Simulation summary

DFT (PBEsol) predicts that PbSi3Ge4 (P3m1, trigonal) has a density of states within about 0.4 eV of the Fermi level of 0.162 states/eV per atom.

GFN1-xTB (tight binding) predicts that Mo3ReS6Se2 (P3m1) (remark: doubtful: it relaxed to a cell whose proportions differ from the given one's by over 8%) has a density of states within about 0.4 eV of the Fermi level of 0.268 states/eV per atom.

DFT-LDA predicts that ordered Si2.5Ge0.5P4 (Pm, monoclinic) has a density of states within about 0.4 eV of the Fermi level of 0.146 states/eV per atom.

DFT (PBEsol) gives HfTi4S3Se7 (P3m1) (-1.2% biaxial strain in the (0001) plane) a density of states within about 0.4 eV of the Fermi level of 0.268 states/eV per atom.

DFT (PBEsol) gives FePt (R-3m, rhombohedral) (moments aligned ferromagnetically) a density of states within about 0.4 eV of the Fermi level of 0.918 states/eV per atom, a spin polarisation near the Fermi level of -49.63 % and a largest spin moment on one atom of 2.842 μB. Experimentally, FePt (CuAuI type, P4/mmm) has an ordered moment of 2.8 μB (for Fe, 300 K, atomically ordered).

DFT-LDA predicts that ZrCo6Si2Ge4 (P-6m2, hexagonal) has a density of states within about 0.4 eV of the Fermi level of 0.671 states/eV per atom.

r2SCAN+rVV10 predicts that TaSn3S7Se (P3m1) has a density of states within about 0.4 eV of the Fermi level of 0.184 states/eV per atom.

DFT (PBE) gives FeMnNi (Fmm2, orthorhombic) (under uniaxial strain of +2% in the [100] direction, other dimensions fixed) a density of states within about 0.4 eV of the Fermi level of 1.354 states/eV per atom, a largest spin moment on one atom of 2.142 μB, an energy relative to the unstrained cell of 3.453 meV/atom and a uniaxial stress, positive in tension of 4.536 GPa.

DFT-LDA gives Nb2W2S7Se (P3m1, trigonal) ([1-100] axis strained uniaxially by +3%) (remark: doubtful) a density of states within about 0.4 eV of the Fermi level of 0.366 states/eV per atom.

WC predicts that TaNbW2Se8 (P-6m2, hexagonal) has a density of states within about 0.4 eV of the Fermi level of 0.380 states/eV per atom.

PW91 predicts that ordered Sn0.25Si0.25Ge0.5 (Pm, monoclinic) (-1.5% biaxial strain parallel to (100)) has a density of states within about 0.4 eV of the Fermi level of 0.061 states/eV per atom.

AM05 gives W2Al (P42/mnm) (+1% biaxial strain in the (110) plane) a density of states within about 0.4 eV of the Fermi level of 0.545 states/eV per atom.

DFT-LDA predicts that W3MoGeSi7 (Cm, monoclinic) (+2.4% biaxial strain parallel to (001), zero out-of-plane strain) has a density of states within about 0.4 eV of the Fermi level of 0.170 states/eV per atom.

DFT (PBE) predicts that Pt4CuAl10 (I4/mmm, tetragonal) ([110] axis strained uniaxially by -1.2%) has a density of states within about 0.4 eV of the Fermi level of 0.367 states/eV per atom, an energy relative to the unstrained cell of 0.689 meV/atom and a uniaxial stress, positive in tension of -1.134 GPa.

DFT (PBE) predicts that ordered Zr0.5Ti0.5Ge (Pmma, orthorhombic) (-2% biaxial strain parallel to (001)) has a density of states within about 0.4 eV of the Fermi level of 0.517 states/eV per atom, an energy relative to the unstrained cell of 12.01 meV/atom and a mean in-plane stress, positive in tension of -5.428 GPa.

r2SCAN+rVV10 predicts that ordered Si1.5Ge0.5C (Cm, monoclinic) (+1.5% biaxial strain parallel to (001)) has a density of states within about 0.4 eV of the Fermi level of 0.094 states/eV per atom.

r2SCAN+SOC predicts that HfZr2WF12 (R-3m, rhombohedral) ([1-100] axis strained uniaxially by +1.5%) has a density of states within about 0.4 eV of the Fermi level of 0.490 states/eV per atom.

DFT (PBE) gives TiTaNb4N6 (P3m1, trigonal) (under +2.25% shear between [0001] and [1-100]) a density of states within about 0.4 eV of the Fermi level of 0.288 states/eV per atom, an energy relative to the unstrained cell of 3.092 meV/atom and a shear stress of 4.090 GPa.

DFT (PBEsol) predicts that antiperovskite Co4N (spin polarization neglected) has a density of states within about 0.4 eV of the Fermi level of 2.224 states/eV per atom and an energy relative to the ferromagnetic start of 195.2 meV per Co atom.

optB88-vdW predicts that ZnMnTe2 (Pmmm) (+0.75% biaxial strain in the (010) plane) has a density of states within about 0.4 eV of the Fermi level of 0.246 states/eV per atom, a largest spin moment on one atom of 4.149 μB, an energy relative to the unstrained cell of 0.988 meV/atom and a mean in-plane stress, positive in tension of 0.802 GPa.

DFT-LDA predicts that GeScGa3Te7 (P3m1, trigonal) has a density of states within about 0.4 eV of the Fermi level of 0.374 states/eV per atom.

TPSS gives CoPtSi4 (I41/amd) a density of states within about 0.4 eV of the Fermi level of 0.206 states/eV per atom.

DFT (PBE) predicts that Mo3TaS6Se2 (P3m1) (-1.5% biaxial strain in the (0001) plane) has a density of states within about 0.4 eV of the Fermi level of 0.178 states/eV per atom.

r2SCAN meta-GGA predicts that C14 YOs2 (P6_3/mmc, hexagonal) (-4.5% biaxial strain parallel to (0001), zero out-of-plane strain) has a density of states within about 0.4 eV of the Fermi level of 0.666 states/eV per atom and a mean in-plane stress, positive in tension of -31.23 GPa.

PW91 predicts that Ir2Ag3Cu11 (P3m1, trigonal) has a density of states within about 0.4 eV of the Fermi level of 0.438 states/eV per atom.

vdW-DF-cx gives MnCo6 (Cmcm, orthorhombic) (remark: doubtful) a density of states within about 0.4 eV of the Fermi level of 1.433 states/eV per atom, a spin polarisation near the Fermi level of -20.56 % and a largest spin moment on one atom of 1.225 μB.

DFT (PBE) gives MoMnN (F222, orthorhombic) a density of states within about 0.4 eV of the Fermi level of 0.627 states/eV per atom, a spin polarisation near the Fermi level of 18.75 % and a largest spin moment on one atom of 2.489 μB.

DFT (PBEsol) predicts that TaCo3 (R-3m, rhombohedral) (+1.2% biaxial strain parallel to (0001)) has a density of states within about 0.4 eV of the Fermi level of 1.111 states/eV per atom, an energy relative to the unstrained cell of 5.469 meV/atom and a mean in-plane stress, positive in tension of 6.207 GPa.

r2SCAN meta-GGA predicts that Al2B4N3Sb3 (P3m1, trigonal) has a density of states within about 0.4 eV of the Fermi level of 0.243 states/eV per atom.

DFT (PBE) gives HfMn6Sn6 (P6/mmm, hexagonal) a density of states within about 0.4 eV of the Fermi level of 0.523 states/eV per atom, a spin polarisation near the Fermi level of -3.23 % and a largest spin moment on one atom of 2.277 μB. As measured, it has an ordered moment of 2.18 μB (for Mn, at 2 K, by neutron diffraction).

TPSS predicts that PbSi2CGe2 (P3m1, trigonal) has a density of states within about 0.4 eV of the Fermi level of 0.216 states/eV per atom.

PW91 predicts that PbSi2Ge3 (I-4m2, tetragonal) (I-4m2 atomic arrangement) has a density of states within about 0.4 eV of the Fermi level of 0.130 states/eV per atom.